DFT results

Crystal & Symmetry & System & Functional & Remark & Result & experimental value \\
\hline
Cr2Ru5Ir & I4/mmm & - & DFT-PBEsol & not the ground state; doubtful: the cell and its end members may not have kept one structure & enthalpy of mixing ΔH_mix from the Pm3̄m end members CrIr₃ and CrRu₃ -17.18 meV per atom & - \\
SnAg₂MgSSe₃ & Cm & - & M06-2X & - & calculated Eg^dir 3.690 eV & - \\
Ti₄C₂AsP & P6̄m2 & - & SCAN & - & D(E) averaged from about 0.2 eV below to about 0.2 eV above EF 0.604 states/eV per atom & - \\
CuK₄CsO₂S & P4/mmm & - & PBEsol+U & doubtful & hole conductivity effective mass (directional harmonic mean) 2.731 m0 & - \\
AuCd₅Pd₂ & Cmmm & - & TM & - & formation energy per atom -0.27 eV atom⁻¹ & - \\
ordered InP₀.₆Sb₀.₄ & I4̄m2 & - & BEEF-vdW & without LO-TO splitting & top zone-centre optical mode 286 cm^-1 & - \\
Al₂In₃P₂As₃ & R3m & (0001) plane strained biaxially by +1%, remaining dimensions unchanged & GFN1-xTB (tight binding) & - & energy difference ΔE with respect to the unstrained lattice 1.997 meV per atom; average in-plane normal stress (+ tensile, − compressive) 1.281 GPa & - \\
ScIn₃O₆ & R3̄ & - & G0W0+BSE & - & refractive index at λ = 589 nm from the Bethe–Salpeter equation 2.074 & - \\
RuLa₂Ba & R3m & - & DFT-r2SCAN & - & density 5.479 g/cm^3; average nearest-neighbor distance 3.194 angstrom; unit-cell parameter a 4.245 angstrom; unit-cell parameter c 30.07 angstrom; mean bond length between the Ru site and its 6 nearest neighbours 2.846 angstrom & - \\
Nb₂Ta₂S₇Se & P3m1 & - & rVV10 & - & elastic modulus C33 53.79 GPa; elastic modulus C44 14.39 GPa; Poisson's ratio (Voigt–Reuss–Hill average) 0.237 & - \\
BeAg2HfTe3Se & P1 & - & DFT-r2SCAN & - & hole conductivity effective mass (directional harmonic mean) 0.639 m0 & - \\
Cs2MgH4 & I4/mmm & -0.8% uniaxial strain along [100] & DFT-PBEsol & - & volume per atom 18.7 Å³/atom & unstrained Cs2MgH4 (Pnma): volume 23.59 Å³/atom (diffraction) \\
PdCoTi₄ & Cmmm & - & LAK & doubtful: it includes the strain energy of another functional's geometry & formation energy per atom -0.19 eV atom⁻¹ & - \\
Cs₂TeSOF₄ & Cm & - & DFT-PBEsol & - & polycrystalline shear modulus in the Voigt-Reuss-Hill approximation 4.99 GPa; VRH-averaged elastic modulus E 13.56 GPa; Poisson's ratio (Voigt–Reuss–Hill average) 0.358; longitudinal acoustic velocity (polycrystalline average) 2.299 km s⁻¹; aggregate shear-wave velocity VS 1.081 km s⁻¹ & - \\
LaCu2InO4 & P-3m1 & +1.5% biaxial strain in the (0001) plane & DFT-HSE06 & without LO-TO splitting & top zone-centre optical mode 707 cm^-1 & - \\
Be₃HgS₂Se₂ & Pmm2 & - & DFT-HSE06 & - & density 5.139 g/cm^3; average nearest-neighbor distance 2.216 angstrom; unit-cell parameter a 3.642 angstrom; lattice parameter b 3.676 angstrom; unit-cell parameter c 10.85 angstrom; mean bond length between the Be site and its 4 nearest neighbours 2.191 angstrom & - \\
ordered Cs₀.₂₅Li₀.₇₅Cl & Cmmm & - & r²SCAN+D3(BJ) & - & formation energy per atom -1.98 eV atom⁻¹ & - \\
Ta4Nb3W & P4/mmm & - & vdW-DF3-opt2 & - & calculated electronic band gap 0.00 eV & - \\
stannite ZnCu₂GeS₄ & - & - & CHGNet 0.3.0 (machine-learned potential) & without LO-TO splitting & top zone-centre optical mode 267 cm^-1 & - \\
TlSrB₂O₆ & R3̄ & - & OFR2 & - & D(E) averaged from about 0.2 eV below to about 0.2 eV above EF 0.489 states/eV per atom & - \\
Hg₃Cd₃Se₅Te & P3m1 & (101̄0) plane strained biaxially by -1.5% & DFT-PBEsol & - & volume per atom 29.0 Å³/atom & - \\
C15 Co₂Yb & - & (001) plane strained biaxially by +3%, remaining dimensions unchanged & DFT (LDA) & 4f levels left out & calculated electronic band gap 0.00 eV & - \\
Sr3VPO8 & R3m & - & DFT-PBEsol & without LO-TO splitting & top zone-centre optical mode 1010 cm^-1 & - \\
MoV₂O₈ & Cmm2 & - & DFT-PBEsol & doubtful & direction-averaged optical dielectric constant 6.430; long-wavelength index of refraction (isotropic average) 2.536 & - \\
Cd2GeSiP4 & I-4 & at 3 GPa & DFT-HSE06 & - & calculated Eg^dir 2.003 eV & - \\
MgBaTe₂ & Pnma & - & DFT-PBEsol & - & aggregate shear-wave velocity VS 1.709 km s⁻¹; elastic-constant Debye temperature TD 172.5 K & - \\
rock-salt TlBr & Fm-3m & - & DFT-r2SCAN & - & static dielectric constant κ 17.4 & TlBr (BCC, Pm-3m): static permittivity 29.8 (300 K) \\
V3WAl2C2 & P3m1 & - & DFT-PBEsol & - & D(E) averaged from about 0.2 eV below to about 0.2 eV above EF 0.535 states/eV per atom; polycrystalline shear modulus in the Voigt-Reuss-Hill approximation 139.3 GPa; VRH-averaged elastic modulus E 336.7 GPa; elastic modulus C11 365.6 GPa; elastic modulus C12 77.93 GPa; elastic modulus C13 127.5 GPa & - \\
ordered Hf₀.₅Ti₀.₅S₂ & P3̄m1 & - & DFT (LDA) & - & volume per atom 19.0 Å³/atom & - \\
ZnSiO₃ & R3c & - & DFT-r2SCAN & - & direction-averaged optical dielectric constant 3.722; long-wavelength index of refraction (isotropic average) 1.929; ne − no -0.026 & ZnSiO3 (amorphous): refractive index 1.65 (at 589 nm) \\
beta-Si₃N₄ & - & - & PET-OMat-S (machine-learned potential) & - & formation energy per atom -1.16 eV atom⁻¹ & formation enthalpy -828 kJ/mol (powder, 298.15 K, fluorine combustion calorimetry) \\
RhCaN & P4₂/mmc & - & DFT-r2SCAN & - & unit-cell parameter a 3.743 angstrom; unit-cell parameter c 6.868 angstrom; density 5.418 g/cm^3; average nearest-neighbor distance 2.094 angstrom & - \\